| formula | symmetry | case | method | mean atomic volume [Å³/atom] | experiment |
|---|---|---|---|---|---|
| A15 elemental iron | Pm-3n, No. 223 | - | DFT-PBEsol | 11.1 | Fe (Im-3m): volume 11.73 Å³/atom (diffraction) |
| wurtzite mercury(II) telluride | - | - | DFT-HSE06 | 35.5 | HgTe (F-43m): volume 33.70 Å³/atom (diffraction) |
| ferroelectric orthorhombic hafnium(IV) oxide | - | - | DFT-HSE06 | 11.1 | HfO2 (P21/c): volume 11.53 Å³/atom (diffraction) |
| TiHfCN | R3m, No. 160 | - | DFT-PBEsol | 10.7 | - |
| NaBa2O6At | Fm-3m, No. 225 | -3.6% uniaxial strain along [001] | DFT-HSE06 | 15.0 | - |
| β-plumbic oxide | P4_2/mnm, No. 136 | - | MS1 | 14.5 | volume 13.88 Å³/atom (diffraction) |
| Co2PtFe8 | C2/m, No. 12 | - | EAM (force field) | 11.5 | - |
| copper indium ditelluride | Pmn2_1, No. 31 | - | PET-OMAD-S (machine-learned potential) | 29.8 | CuInTe2 (I-42d): volume 29.33 Å³/atom (diffraction) |
| La2Cu4GeSb3 | P-4m2 | - | SevenNet-0 (machine-learned potential) | 21.1 | - |
| ordered In0.2Ga0.2Al0.6Sb | R3m, No. 160 | +1.5% biaxial strain in the (0001) plane | DFT-HSE06 | 31.1 | - |
| RhGe2 | Fm-3m | - | DFT-HSE06 | 16.9 | - |
| LaFe4Al8 | I4/mmm | - | DFT-PBEsol | 14.7 | - |
| ordered Hf0.2Ti0.8C | R-3m, No. 166 | - | SevenNet-l3i5 (machine-learned potential) | 10.7 | - |
| manganese(IV) oxide | Pnnm, No. 58 | +0.5% biaxial strain in the (001) plane | DFT-PBEsol | 9.1 | unstrained MnO2 (P42/mnm): volume 9.25 Å³/atom (diffraction) |
| americium(III) oxychloride | P4/nmm, No. 129 | +2.25% uniaxial strain along [110] | DFT-HSE06 | 18.5 | unstrained AmOCl (P4/nmm): volume 18.08 Å³/atom (diffraction) |
| ScZr4TiSi4 | P4/m | - | DFT-HSE06 | 18.1 | - |